Calculated properties

HfCu3S4 (P-43m)
functional: DFT-PBEsol
cell volume per atom: 20.3 Å^3/atom

Ca2CuZn6 (P-3m1)
functional: hybrid DFT (HSE06)
cell volume per atom: 18.9 Å^3/atom

YCu₂GeSi (I4mm, tetragonal)
functional: AM05
cell volume per atom: 15.7 Å^3/atom

Cu₂Hg₂Ga₂TeS₅ (P1, triclinic)
functional: HISS+SOC
cell volume per atom: 22.0 Å^3/atom

K2NiF4-type Sr₂TiO₄
functional: PET-OMat-S (machine-learned potential)
cell volume per atom: 13.9 Å^3/atom
experiment: volume 13.58 Å³/atom (diffraction)

Sc₂InAlN₄ (Pm, monoclinic)
functional: WC
cell volume per atom: 13.5 Å^3/atom

In₂GaAlN₂P₂ (Amm2, orthorhombic)
functional: hybrid DFT (HSE06)
cell volume per atom: 17.4 Å^3/atom

monoclinic HfO2 (P21/c)
functional: MACE-MPA-0 (machine-learned potential)
cell volume per atom: 11.8 Å^3/atom
experiment: volume 11.53 Å³/atom (diffraction)

ZnSiN2 (I-42d), +1.2% biaxial strain in the (001) plane
functional: DFT-PBEsol
cell volume per atom: 10.3 Å^3/atom

SrIn₂O₄ (P2₁/m, monoclinic)
functional: AM05
cell volume per atom: 15.0 Å^3/atom
experiment: SrIn2O4 (Pnma): volume 13.10 Å³/atom (diffraction)

GdYBi (I4/mmm)
functional: DFT (r2SCAN)
cell volume per atom: 30.0 Å^3/atom

PdAu₂Zn₂ (R-3m, rhombohedral), at a pressure of 1.5 GPa
functional: hybrid DFT (HSE06)
cell volume per atom: 15.5 Å^3/atom

Cs2MgCl4 (I4/mmm)
functional: DFT (LDA)
cell volume per atom: 28.6 Å^3/atom
experiment: Cs2MgCl4 (Pnma): volume 34.72 Å³/atom (diffraction)

TaVMoRu (P4mm, tetragonal), biaxial ε∥ = +1%, (100) plane
functional: DFT (r2SCAN)
cell volume per atom: 15.3 Å^3/atom

LaYAg₂ (Fm-3m, cubic)
functional: DFT (r2SCAN)
cell volume per atom: 25.9 Å^3/atom

Ta₂ZrSi₆ (C222, orthorhombic)
functional: DFT-PBEsol
cell volume per atom: 14.9 Å^3/atom

TiGeO₄ (I-4m2, tetragonal)
functional: PET-OMat-S (machine-learned potential)
cell volume per atom: 11.4 Å^3/atom

NaF₃ (R-3m, rhombohedral)
functional: hybrid DFT (HSE06)
cell volume per atom: 12.1 Å^3/atom

CdTe (R3m, rhombohedral)
functional: hybrid DFT (HSE06)
cell volume per atom: 35.4 Å^3/atom
experiment: CdTe (F-43m): volume 34.01 Å³/atom (diffraction)

ordered Hg₀.₅Zn₀.₅Se (Cm, monoclinic), at a pressure of 2 GPa
functional: DFT-PBEsol
cell volume per atom: 24.6 Å^3/atom

CuGaSn (F-43m, cubic)
functional: DFT (r2SCAN)
cell volume per atom: 19.0 Å^3/atom

MgZn2O3 (I4/mmm), +1.5% biaxial strain in the (001) plane
functional: WC
cell volume per atom: 9.8 Å^3/atom

MnGa2Se4 (I-4)
functional: DFT-PBEsol
cell volume per atom: 24.1 Å^3/atom
experiment: volume 24.76 Å³/atom (diffraction)

B₃N₂P (P3m1, trigonal)
functional: DFT-PBEsol
cell volume per atom: 7.6 Å^3/atom

ordered Hf₀.₅Zr₀.₅O₂ (Cmmm, orthorhombic), at a pressure of 9 GPa
functional: PET-OMAD-S (machine-learned potential)
cell volume per atom: 12.0 Å^3/atom

CsSbCl₆ (R-3, rhombohedral), biaxial ε∥ = +2.4%, (0001) plane
functional: DFT (r2SCAN)
cell volume per atom: 32.1 Å^3/atom

Ta₂ZrV₂N₅ (P3m1, trigonal)
functional: AM05
cell volume per atom: 10.0 Å^3/atom

BaSrMgMoO₆ (F-43m, cubic)
functional: r²SCANh
cell volume per atom: 12.7 Å^3/atom

Co₄Ti₃Fe (Im-3m, cubic)
functional: PET-OMat-S (machine-learned potential)
cell volume per atom: 12.8 Å^3/atom

MgCd3S4 (C2/m)
functional: hybrid DFT (HSE06)
cell volume per atom: 19.6 Å^3/atom

Sr₂LaSbO₆ (C2/m, monoclinic)
functional: MACE-MPA-0 (machine-learned potential)
cell volume per atom: 15.6 Å^3/atom

W₂Ge (P-3m1, trigonal)
functional: DFT (r2SCAN)
cell volume per atom: 16.0 Å^3/atom